DFT results

- intermetallic HfCo3Zn2 in P4/mmm, no. 123: LDA magnetic moment 0.00 μB/atom
- BaCrO6SrTa in F-43m, no. 216, P = 8 GPa: PBEsol+SOC (remark: not the ground state) magnetic moment 0.30 μB/atom
- NiO3Si in R-3, no. 148, -0.75% [0001] uniaxial strain: WC magnetic moment 0.40 μB/atom
- intermetallic MgCoGa in I4mm, no. 107: LDA magnetic moment 0.13 μB/atom
- rubidium sodium cerium sulfide RbNa2Ce3S6 in C2/m, no. 12: PBEsol magnetic moment 0.25 μB/atom
- BrI3MgV in C2/m, no. 12: vdW-DF-cx magnetic moment 0.50 μB/atom
- Heusler Co2FeSi: r²SCAN+SOC magnetic moment 1.49 μB/atom [measured: saturation moment per atom = 1.492 μB (L2_1 Heusler, 5 K, SQUID magnetometry)]
- intermetallic Mn2CoIn in P4mm, no. 99: HSE06 (remark: doubtful: it relaxed to a cell whose proportions differ from the given one's by over 8%) magnetic moment 2.56 μB/atom [measured: Mn2CoIn (F-43m): saturation moment per atom = 0.475 μB (polycrystal, 5 K, SQUID)]
- intermetallic MnFeIn2 in P4/mmm, no. 123: HSE06 (remark: doubtful: it relaxed to a cell whose proportions differ from the given one's by over 8%) magnetic moment 1.68 μB/atom
- TiBiS2 in P-6m2, +5.4% shear strain between [11-20] and [0001]: SCAN magnetic moment 0.23 μB/atom
- Zr2MoS6 in C2/m: r²SCAN+rVV10 magnetic moment 0.22 μB/atom
- antiperovskite Mn4N in Pm-3m, no. 221: HSE06 magnetic moment 3.09 μB/atom [measured: saturation moment per atom = 0.228 μB (powder, 77 K, Faraday balance)]